formula  space group  system  functional  remark  result  expt.
monoclinic Y3Ag4Al2  C2/m  -  GGA-PBEsol  -  ΔE_f -0.40 eV atom⁻¹  -
monoclinic MgGaSiN3  Cc  +2% (001) biaxial strain  HSE  -  distance from Si to its farthest first-shell neighbor 1.775 Å; out-of-plane strain normal to (001) -1.238 %  -
TiPdGe  Pnma  +0.5% uniaxial strain along [001]  MACE-MPA-0 (machine-learned potential)  -  elastic strain energy 0.212 meV atom⁻¹; uniaxial stress σ (positive in tension) 0.872 GPa  -
orthorhombic SrAuO2  Cmmm  -  r²SCAN  -  lattice constant a 7.461 Å; b 9.959 Å; unit-cell parameter c 3.362 Å; mass per unit volume 8.418 g/cm3  -
monoclinic HgZnSSe  P2/m  -  SOGGA11  -  cell volume per atom 19.8 Å3/atom  -
monoclinic La4GePTe2  P2/m  -  r²SCAN  -  lattice constant a 7.690 Å; b 4.447 Å; unit-cell parameter c 7.891 Å; mass per unit volume 5.951 g/cm3; mean NN distance 3.109 Å  -
rhombohedral ordered Bi2Se1.5Te1.5  R3m  +2.4% [11-20] uniaxial strain  BEEF-vdW  -  cell volume per atom 34.6 Å3/atom  -
orthorhombic Y2Pt10Cd3Ga  Amm2  -  PET-OMat-S (machine-learned potential)  without LO-TO splitting  highest Γ-point phonon frequency 194 cm⁻¹  -
triclinic C10H10Cl2HgN6O2  P-1  at 6 GPa  vdW-DF-cx  -  cell volume per atom 8.8 Å3/atom  C10H10Cl2HgN6O2 (P-1) at ambient pressure: volume 11.54 Å³/atom (298 K, diffraction)
tetragonal ordered Ta3W0.5Mo0.5  I4/mmm  +1% (110) biaxial strain  r²SCAN  -  lattice constant a 4.601 Å; unit-cell parameter c 13.29 Å; mass per unit volume 16.13 g/cm3; mean NN distance 2.815 Å; shortest Mo–neighbor distance in the first coordination shell 2.797 Å; distance from Mo to its farthest first-shell neighbor 2.797 Å  -
hexagonal Fe4PtNi  P6/mmm  +1% (0001) biaxial strain  EAM (force field)  -  elastic strain energy 3.036 meV atom⁻¹; average in-plane stress (tensile positive) 4.130 GPa  -
triclinic C8H6I4  P-1  at 3 GPa  DFT-LDA  -  harmonic mean of the directional hole effective masses 0.843 m0  -
monoclinic zinc pyrophosphate (Zn2P2O7)  P21/c  -  r²SCAN  -  average electron effective mass 0.43 m0  -
monoclinic TiSn3S6Se2  C2  +1.6% (100) biaxial strain  GGA-PBEsol  doubtful: the gap is so narrow that the bands may be crossed or inverted  computed E_gap 0.10 eV  -
NO2  P-1  at 4.5 GPa  r2SCAN+rVV10  -  computed E_g^dir 2.592 eV  -
rhombohedral Zn2HfPbO6  R3  -  r²SCAN  -  ΔE_f -2.09 eV atom⁻¹  -